Task: estimate the PET-OMat-S (machine-learned potential) result for rhombohedral Cd2CrPt2V (R3m, no. 160) (remark: not the ground state; without LO-TO splitting).
Answer: highest-frequency Γ mode without LO–TO splitting 191 cm-1

Q: What does GFN1-xTB (tight binding) give for monoclinic ordered Sn0.1Ge0.8Si0.1 (Cm, no. 8) (remark: without LO-TO splitting)?
A: The highest-frequency Γ mode without LO–TO splitting is 320 cm-1.

Task: estimate the PET-OMat-S (machine-learned potential) result for tetragonal CoCu2Ti (P4mm, no. 99) (remark: without LO-TO splitting).
Answer: highest-frequency Γ mode without LO–TO splitting 270 cm-1

Q: What does SevenNet-0+D3(BJ) (machine-learned potential) give for trigonal ordered AlSe0.75S0.25 (P3m1, no. 156) (remark: without LO-TO splitting)?
A: The highest-frequency Γ mode without LO–TO splitting is 493 cm-1.

Q: What does PBE+D3(BJ) give for monoclinic B2NP (Cm, no. 8) (remark: without LO-TO splitting)?
A: The highest-frequency Γ mode without LO–TO splitting is 1058 cm-1.

Q: What does PBE+D3(BJ) give for monoclinic SSe2 (C2, no. 5) (-1% biaxial strain parallel to (001)) (remark: without LO-TO splitting)?
A: The highest-frequency Γ mode without LO–TO splitting is 302 cm-1.

Experiment gives unstrained MoP (P-6m2) a highest zone-centre phonon of 409 cm⁻¹ (single crystal, Raman at room temperature).
Q: What does MACE-MPA-0 (machine-learned potential) give for hexagonal MoP (P-6m2, no. 187) (uniaxial strain ∥ [11-20]: -1%) (remark: without LO-TO splitting)?
A: The highest-frequency Γ mode without LO–TO splitting is 229 cm-1.

Task: estimate the PBEsol result for Mg7La (P4/mmm) (remark: without LO-TO splitting).
Answer: highest-frequency Γ mode without LO–TO splitting 239 cm-1